Calculated properties

Hf3TaSiGe in Aem2 / PET-OMat-S (machine-learned potential) / volume: 18.4 Å3/atom
Pb5MgSe2Te4 in P3m1 / PET-OMat-S (machine-learned potential) / volume: 39.8 Å3/atom
Mn3Si in Pm-3n / HSE06 hybrid DFT (remark: doubtful) / volume: 15.5 Å3/atom; vs experimental value: Mn3Si (Fm-3m): volume 11.67 Å³/atom (diffraction)
SnSc3P2 in P63/mmc / SevenNet-l3i5 (machine-learned potential) / volume: 20.7 Å3/atom
α2-AlTi3, +1% biaxial strain in the (11-20) plane / r2SCAN meta-GGA / strain energy: 2.274 meV per atom / mean biaxial stress (tension positive): 2.226 GPa
AlNiCo2 in Fm-3m, +0.8% uniaxial strain along [111] / PBEsol+DMFT / largest paramagnetic-state d-shell local moment at long times: 0.564 μ_B / max. d-shell μ_inst: 1.467 μ_B / quasiparticle mass enhancement 1/Z: 1.994
SiO2 in Fd-3m, +1.5% uniaxial strain along [111] / MACE-MPA-0 (machine-learned potential) / volume: 17.4 Å3/atom; vs experimental value: unstrained SiO2 (Fd-3m): volume 15.04 Å³/atom (diffraction)
LiMgPdSn-type CoFeCrGe / DFT (PBEsol) / B0: 242 GPa
C4N5S3 in P-1, +2% biaxial strain in the (100) plane / r2SCAN+D3(BJ) / mean density of states in a window of roughly ±0.4 eV centred on EF: 0.179 states/eV per atom / strain energy: 0.891 meV per atom / mean biaxial stress (tension positive): 0.535 GPa
SnBa4Br10 in I4/m / DFT (PBEsol) / hole effective mass mh* harmonically averaged over directions: 1.633 m_0
Kr in P63/mmc, at 1.5 GPa / TASK / theoretical band gap: 11.41 eV; vs experimental value: Kr (Fm-3m) at ambient pressure: band gap 11.6 eV (exciton series limit in absorption and reflection)
Ti6NbAl5 in P2/m, at 16 GPa / WC / mean density of states in a window of roughly ±0.4 eV centred on EF: 0.750 states/eV per atom
Ti2W5 in C2/m, +0.8% uniaxial strain along [010] / EAM (force field) / strain energy: 0.917 meV per atom / longitudinal stress in uniaxial tension (+) or compression (−): 2.261 GPa
Al2CaTe4 in I422, +2% biaxial strain in the (110) plane / HSE06 hybrid DFT / me*: 0.29 m_0
Sn2CuV in P4/mmm / r2SCAN meta-GGA (remark: not the ground state; doubtful) / B0: 106 GPa
icosahedral boron arsenide (B6As) / r2SCAN meta-GGA / volume: 9.2 Å3/atom